* Cd2Mg2HgZnS6 (space group Cm): WC ΔE_f -0.9 eV/atom
* delafossite CuAlO2 (space group R-3m), +3% biaxial strain in the (10-10) plane, other dimensions held: r2SCAN frequency of the lowest Γ-point optical mode (negative values denote imaginary frequencies) 159.5 1/cm, mean clamped-ion dielectric constant 5.201, directionally averaged long-wavelength refractive index 2.281; vs experiment: unstrained CuAlO2 (R-3m): electronic permittivity = 5.1 (single crystal, in the basal plane, fit to refractive-index dispersion from interference fringes)
* tetragonal Ge1 Hg2 P4 Sn1 (space group No. 82): r2SCANh calculated band gap 0.7 eV
* hexagonal As1 Mo1 (space group No. 187), -2% uniaxial strain along [0001]: PBEsol ρ(300 K) 13 uOhm cm
* NbP2 (space group C2/m), +1% biaxial strain in the (001) plane: HSE06 E(ε) − E(0) 3.575 meV atom⁻¹, avg. in-plane stress (+ = tension) 3.695 GPa
* orthorhombic N1 O2 Sb1 Sr1 (space group No. 46): DD-RSH-CAM+SOC calculated band gap 1.4 eV
* TaAl (space group I41/amd): mBEEF calculated band gap 0.0 eV; vs experiment: TaAl (phase not stated): band gap = 0 eV (metallic, no gap)
* rhombohedral Br2 Na1 Rb1 (space group No. 166): PET-OMat-S (machine-learned potential) (remark: without LO-TO splitting) highest Γ-point phonon frequency 141 1/cm